3R-TaS2 (R3m), uniaxial strain ∥ [0001]: -3%, transverse dimensions constant; optB88-vdW; DOS near EF (about ±0.2 eV): 0.808 states/eV per atom; mean Fermi velocity ⟨vF⟩: 2.568 10⁵ m/s; ΔE vs. the undeformed cell: 3.673 meV/atom; uniaxial normal stress (compression negative): -2.148 GPa
Pb3SeTe2 (Immm), +1% biaxial strain in the (001) plane; GFN1-xTB (tight binding); ΔE vs. the undeformed cell: 3.132 meV/atom; average in-plane normal stress (+ tensile, − compressive): 1.709 GPa
trigonal AsSeBr (P3m1); HSE06+D3(BJ); computed band gap: 1.51 eV
wurtzite BP (P63mc), +0.8% [0001] uniaxial strain; r²SCAN; lowest optical phonon frequency at Γ (imaginary shown as negative): 226.5 cm^-1; directionally averaged lattice thermal conductivity κL at 300 K: 393.9 W m-1 K-1; lattice thermal conductivity perpendicular to the c axis at 300 K: 422.2 W m-1 K-1; κL along the c axis at 300 K: 337.2 W m-1 K-1; mean κ_lat of the monoisotopic crystal at T = 300 K: 428.9 W m-1 K-1 [measured: unstrained BP (F-43m): thermal conductivity 350 W/(m K) (300 K), thermal conductivity 490 W/(m K) (295 K, time-domain thermoreflectance); unstrained BP (zincblende, F-43m): thermal conductivity 4.6 W/(cm K)]
LiLaAg2 (R-3m); HSE; computed band gap: 0.00 eV
tetragonal SrCuO2 (P4/mmm), lattice fixed to that of CaCuO2; BLYP; DOS near EF (about ±0.2 eV): 0.190 states/eV per atom; mean Fermi velocity ⟨vF⟩: 6.444 10⁵ m/s; largest atomic spin magnetic moment: 0.000 μB
rhombohedral ordered LiHgP0.5Sb0.5 (R3m); r²SCAN; computed band gap: 0.00 eV
monoclinic Mg2ZnC3N6 (C2/m); GGA-PBEsol; E_f: -0.45 eV atom⁻¹
K2CdGeCl6 (R3); GGA-PBEsol; lowest optical phonon frequency at Γ (imaginary shown as negative): 27.82 cm^-1; average high-frequency dielectric constant: 3.936; zero-frequency electronic refractive index (directional average): 1.984
rhombohedral NaIH6 (R-3m); vdW-DF-C09; mean atomic volume: 18.7 A^3/atom
rhombohedral Hf2MoAl3 (R-3m); HSEsol+SOC; computed band gap: 0.00 eV
tetragonal Be2ZnSe2Te (I-4m2); HSE; mean atomic volume: 20.7 A^3/atom
trigonal Be5CdTe6 (P31m); r2SCAN+D3(BJ)-ATM+SOC; E_f: -0.43 eV atom⁻¹
monoclinic MgSnHg2S4 (Cm); GGA-PBEsol; ρ: 6.045 g cm⁻³; mean nearest-neighbor separation: 2.519 Å; unit-cell parameter a: 14.91 Å; b-axis length: 4.028 Å; c: 6.846 Å; β angle of the conventional unit cell: 116.0 deg
Pt2Cu5Ni (I4/mmm), -2% biaxial strain in the (100) plane; PET-OMAD-S (machine-learned potential); lowest optical phonon frequency at Γ (imaginary shown as negative): 57.41 cm^-1
tetragonal LaVO4 (I41/amd), at 1.5 GPa; SevenNet-0 (machine-learned potential); mean atomic volume: 15.4 A^3/atom [measured: LaVO4 (P21/c) at ambient pressure: volume 13.90 Å³/atom (293 K, diffraction)]